With PET-OMAD-S (machine-learned potential), we obtain for monoclinic Cd3Se2S (No. 6) a volume of 27.0 Å³ per atom.
Calculations on Cu2SrSnSe4 (I-42m) with PET-OMAD-S (machine-learned potential) yield a volume of 24.2 Å³ per atom.
Calculations on tetragonal TiMo2Al2 (No. 127) ((110) in-plane biaxial strain of -3.6%) with HSEsol yield a volume of 14.2 Å³ per atom.
With GAM, we obtain for monoclinic GaInO3 (No. 10) a volume of 18.5 Å³ per atom. As measured, GaInO3 (P63/mmc) has a volume of 11.42 Å³/atom (diffraction).
Calculations on monoclinic Ag2Cd2InGa (No. 6) ((001) in-plane biaxial strain of +1.2%) with r²SCAN+D3(BJ)-ATM yield a volume of 19.9 Å³ per atom.
Calculations on Ca6IrO (P-31m) with r²SCAN+rVV10 yield a volume of 31.5 Å³ per atom.
Calculations on FeTi2S4 (Fd-3m) (at 2 GPa) with GGA-PBEsol yield a volume of 16.8 Å³ per atom.
Calculations on rhombohedral W2PtAl3 (No. 166) with EAM (force field) (remark: doubtful: it relaxed to a cell whose proportions differ from the given one's by over 8%) yield a volume of 16.0 Å³ per atom.
With HSE06 hybrid DFT, we obtain for tetragonal Ba2Lu2O5 (No. 123) (at p = 20 GPa) a volume of 14.9 Å³ per atom.
Calculations on Cs2CrF4 (I4/mmm) with MACE-MPA-0 (machine-learned potential) (remark: not the ground state) yield a volume of 20.8 Å³ per atom.
Calculations on V2CoIrSi2 (P-4m2) with HSE06 hybrid DFT yield a volume of 14.1 Å³ per atom.
Calculations on tetragonal BaAl2HfO6 (No. 121) with MACE-MPA-0 (machine-learned potential) yield a volume of 11.1 Å³ per atom.